First-principles data

silver aluminum gallium telluride (Ag<sub>4</sub>Al<sub>3</sub>GaTe<sub>8</sub>) (space group Cm), uniaxially strained by -1.5% along [001] by SevenNet-l3i5 (machine-learned potential) -> cell volume per atom 31.7 Å^3/atom
Pb<sub>6</sub>S<sub>5</sub>Se (space group C2/m), uniaxially strained by +0.8% along [100] by DFT-PBEsol -> cell volume per atom 26.2 Å^3/atom
ordered PbSe<sub>0.5</sub>S<sub>0.5</sub> (space group P4/mmm), -0.75% (001) biaxial strain by TPSS -> cell volume per atom 27.7 Å^3/atom
CsRb2ReO4 (space group I-4), -2.4% uniaxial strain along [110] by PET-OMAD-S (machine-learned potential) -> cell volume per atom 21.4 Å^3/atom
AsBiLaLu (space group R3m) by PET-OMAD-S (machine-learned potential) -> cell volume per atom 29.0 Å^3/atom
Mo2ReS4Se2 (space group Cm, #8), +1.5% biaxial strain in the (001) plane by r²SCAN+D3(BJ) -> cell volume per atom 19.2 Å^3/atom
ZrNbSi2 (space group P-6m2), at 5 GPa by DFT-PBEsol -> cell volume per atom 17.1 Å^3/atom
Ti2C (space group P-3m1) by vdW-DF3-opt2 -> cell volume per atom 13.1 Å^3/atom
intermetallic Nb<sub>2</sub>IrCo (space group R-3m) by HSE12s (remark: doubtful) -> cell volume per atom 15.7 Å^3/atom
Al<sub>2</sub>In<sub>4</sub>N<sub>5</sub>P (space group P3m1) by vdW-DF3-opt2 -> cell volume per atom 15.2 Å^3/atom
ZrNiGa (space group P-62m) by MACE-MPA-0 (machine-learned potential) -> cell volume per atom 15.8 Å^3/atom
rubidium sodium gold antimonide (Rb<sub>3</sub>NaAu<sub>2</sub>Sb<sub>2</sub>) (space group Pm) by DFT-PBEsol -> cell volume per atom 33.7 Å^3/atom
Cd<sub>4</sub>Pb<sub>6</sub>S<sub>5</sub>Se<sub>4</sub>Te (space group Pm), uniaxially strained by -1.5% along [100] by DFT-PBEsol -> cell volume per atom 24.9 Å^3/atom
niobium molybdenum nitride (Nb<sub>3</sub>MoN<sub>2</sub>) (space group P3m1) by PET-MAD-S 1.6 (machine-learned potential) -> cell volume per atom 13.3 Å^3/atom
AsF<sub>6</sub>In (space group R-3) by DFT-HSE06 -> cell volume per atom 16.5 Å^3/atom
NO<sub>3</sub>Sr<sub>2</sub>Ta (space group Immm), +1.5% (001) biaxial strain by DFT-PBEsol -> cell volume per atom 14.8 Å^3/atom
vanadium tungsten silicide (VW<sub>2</sub>Si<sub>6</sub>) (space group Immm), 8 GPa by DFT-r2SCAN -> cell volume per atom 12.7 Å^3/atom
lithium phosphate (Li<sub>3</sub>PO<sub>4</sub>) (space group P-43m) by MS0 -> cell volume per atom 9.3 Å^3/atom; vs experiment: Li3PO4 (Pnma): volume = 9.85 Å³/atom (diffraction)
coesite (silica), +1.6% (010) biaxial strain by DFT-r2SCAN -> cell volume per atom 11.7 Å^3/atom; vs experiment: unstrained SiO2 (C2/c): volume = 11.38 Å³/atom (diffraction)
InAl5As3P3 (space group P3m1) by DFT (LDA) -> cell volume per atom 21.9 Å^3/atom
As<sub>3</sub>B<sub>2</sub>Ga<sub>2</sub>N (space group Amm2) by DFT-r2SCAN -> cell volume per atom 15.5 Å^3/atom
silver (Ag) (space group I4/mmm) by DFT-r2SCAN -> cell volume per atom 17.4 Å^3/atom; vs experiment: Ag (Fm-3m): volume = 17.05 Å³/atom (293 K, diffraction)
Se (space group Pm-3m) by vdW-DF3-opt1 -> cell volume per atom 21.8 Å^3/atom; vs experiment: Se (P21/c): volume = 28.47 Å³/atom (173 K, diffraction)
thallium(I) oxide (Tl<sub>2</sub>O) (space group R-3m), uniaxially strained by -0.75% along [11-20] by DFT (LDA) -> cell volume per atom 21.5 Å^3/atom; vs experiment: unstrained Tl2O (R-3m): volume = 22.51 Å³/atom (diffraction)
yttrium barium silver oxide (YBa<sub>2</sub>Ag<sub>3</sub>O<sub>6</sub>) (space group P4/mmm), 8 GPa by r²SCAN-L -> cell volume per atom 15.9 Å^3/atom
GeSeSnTe (space group R3m) by DFT (LDA) -> cell volume per atom 25.9 Å^3/atom
lead tantalum niobium oxide (Pb<sub>2</sub>TaNbO<sub>7</sub>) (space group Amm2) by DFT-r2SCAN -> cell volume per atom 14.1 Å^3/atom
calcium zinc oxide (Ca<sub>3</sub>ZnO) (space group Pm-3m) by DFT (LDA) -> cell volume per atom 21.1 Å^3/atom
intermetallic Sc<sub>4</sub>Hf<sub>2</sub>TlIn (space group P4/mmm) by PET-OMAD-S (machine-learned potential) -> cell volume per atom 22.2 Å^3/atom
intermetallic TiV<sub>4</sub>Nb (space group F-43m) by OFR2 -> cell volume per atom 14.7 Å^3/atom
Cu5CoPd3Pt (space group Pmm2) by DFT-PBEsol -> cell volume per atom 12.7 Å^3/atom
Cs<sub>3</sub>O<sub>4</sub>Sb (space group Imm2) by DFT-PBEsol (remark: doubtful: two programs disagree under PBEsol) -> cell volume per atom 25.9 Å^3/atom